formula  space group  case  method  remark  average volume per atom [A^3/atom]  measured
Sr2ZrPt3Sb4  No. 115  +1.2% (001) biaxial strain  CHGNet 0.3.0 (machine-learned potential)  doubtful: it relaxed to a cell whose proportions differ from the given one's by over 8%  25  -
CoCu5Pd3  No. 44  at a pressure of 10 GPa  EAM (force field)  -  12  -
CeAs5  No. 11  -  PBEsol  -  22  -
La3HfN2  No. 139  -  PET-OMat-S (machine-learned potential)  -  22  -
RbErS2  No. 166  uniaxial strain ε = -2% along [1-100]  SevenNet-0 (machine-learned potential)  -  27  unstrained RbErS2 (R-3m): volume 26.67 Å³/atom (293 K, diffraction)
MnNi2In3  No. 123  -  HSE06  -  17  -
Hf4CP  No. 109  -  r2SCAN  -  19  -
MgZrIrAl  No. 216  -  rSCAN  -  17  -
KAlSe2  No. 122  at a pressure of 6 GPa  PBEsol  -  23  -
Nb3B4  No. 71  +1.6% (010) biaxial strain  PBEsol  -  11  unstrained Nb3B4 (Immm): volume 10.97 Å³/atom (diffraction)
RhCu5  No. 123  -  r2SCAN  -  12  -
AlGaSe3  Pmm2  -  PET-OMAD-S (machine-learned potential)  -  24  -
C6N6O3  No. 4  at a pressure of 2 GPa  r²SCAN+D3(BJ)  -  11  -
YGa3Al2N6  C222  -  PET-OMAD-S (machine-learned potential)  -  12  -
Ru2CoNiAl4  No. 123  P4/mmm ordering, 33% unlike pairs  PBEsol  -  12  -
Ga2AlN2Sb  No. 44  -  PBEsol  -  17  -
Pt7Sn  No. 225  -  PBEsol  -  16  -
MoCu2  No. 139  -  SevenNet-0 (machine-learned potential)  -  13  -
Ba2Cu4Sn3Bi  No. 115  -  r2SCAN  -  24  -
C3H20N4O10  No. 42  -  SevenNet-l3i5+D3(BJ) (machine-learned potential)  -  8  volume 8.10 Å³/atom (diffraction)
trigonal Se  -  uniaxial strain ε = +3% along [11-20]  rev-vdW-DF2  -  26  unstrained Se (P3121): volume 26.10 Å³/atom (diffraction)
Mg4Ta2Ni3Pd3  No. 123  -  rev-vdW-DF2  -  15  -
Ba2Cu4Sn2SeS5Te2  No. 1  -  PET-OMat-S+D3(BJ) (machine-learned potential)  -  25  -
ordered Zr0.75Ti0.25O2  No. 215  at a pressure of 2.5 GPa  rigid-ion Morse (force field)  -  11  -
FeNi5  No. 65  -  PET-OMat-S (machine-learned potential)  -  11  -
SnGe2SeTe2  No. 164  +2% (11-20) biaxial strain  r2SCAN  -  28  -
Ga2NP  No. 8  -  PET-OMat-S (machine-learned potential)  -  16  -
Ba2Sc2O5  No. 123  at a pressure of 6 GPa  PET-OMat-S (machine-learned potential)  -  15  -
Mg4Sn3GeP8  No. 1  -  r2SCAN  -  24  -
C6H16O14  No. 2  at a pressure of 0.5 GPa  HSE06+D3  -  7  C6H16O14 (P-1) at ambient pressure: volume 7.50 Å³/atom (295 K, diffraction)
YNi4B  No. 191  +1% (0001) biaxial strain  SevenNet-l3i5 (machine-learned potential)  -  13  -
SnBiS  No. 12  -  r²SCAN+rVV10  -  30  -